Q: What does rSCAN give for PdPtFeCr (No. 25) (same cell size and shape as CrFePtNi)?
A: The density of states within about 0.4 eV of the Fermi level is 0.701 states/eV per atom and the largest spin moment on one atom is 3.130 μB.

Q: What does hybrid DFT (HSE06) give for a two-dimensional structure of GeBi2Te4 (+1% equibiaxial in-plane strain)?
A: The computed smallest direct gap is 0.911 eV.

Q: What does DFT (PBEsol) give for orthorhombic NiSi (No. 62) (under 2.5 GPa)?
A: The volume is 12 Å³/atom.
Experiment gives NiSi (Pnma) at ambient pressure a volume of 12.10 Å³/atom (diffraction).

Q: What does PET-MAD-S 1.6 (machine-learned potential) give for hexagonal NiSe (No. 194) ((11-20) biaxial strain, ε = +1%)?
A: The energy relative to the unstrained cell is 1.121 meV/atom and the mean in-plane stress, positive in tension is 1.122 GPa.

Task: estimate the DFT (PBEsol) result for Ti2CN (P4/mmm).
Answer: density of states at the Fermi level 0.312 states/eV per atom and mean Fermi velocity 6.076 10⁵ m/s

Q: What does MACE-MPA-0 (machine-learned potential) give for FeB (Pnma) (-1% biaxial strain in the (001) plane)?
A: The volume is 8 Å³/atom.
Experiment gives unstrained FeB (Pnma) a volume of 8.23 Å³/atom (300 K, diffraction).

Task: estimate the DFT (PBE) result for CuTlC2O6 (R-3).
Answer: density of states within about 0.2 eV of the Fermi level 0.423 states/eV per atom and spin polarisation near the Fermi level -62.04 %

Task: estimate the DFT (PBEsol) result for LiBiSn2O6 (P4/mmm).
Answer: mean electron effective mass 0.34 m_e